Simulation summary

crystal & space group & case & theory & cell volume per atom [Å3/atom] & experiment \\
\hline
Ge$_{2}$Sb$_{2}$S$_{2}$Te$_{3}$ & Cm & at 4 GPa & r²SCAN & 26.3 & - \\
CeCu2SiGe & #107 & - & PET-OMat-S (machine-learned potential) & 17.0 & - \\
InAl$_{2}$GaSe$_{6}$ & R3 & - & LDA & 21.3 & - \\
Ba3AlPO7 & P63mc & - & r²SCAN & 17.6 & - \\
beta-MnO$_{2}$ & P4$_{2}$/mnm & +1% uniaxial deformation along [001] & MACE-MPA-0 (machine-learned potential) & 9.8 & unstrained MnO2 (P42/mnm): volume = 9.24 Å³/atom (diffraction) \\
karrooite (MgTi$_{2}$O$_{5}$) & - & biaxially strained by -2% in the (001) plane & SevenNet-l3i5 (machine-learned potential) & 11.4 & unstrained MgTi2O5 (Cmcm): volume = 11.37 Å³/atom (diffraction) \\
Pb$_{3}$S$_{2}$Se & P$\bar{3}$m1 & biaxially strained by -1% in the (0001) plane & GGA-PBEsol & 26.3 & - \\
CrMn$_{3}$Ge$_{4}$ & R3 & -3.6% uniaxial deformation along [0001] & PET-OMat-S (machine-learned potential) & 13.6 & - \\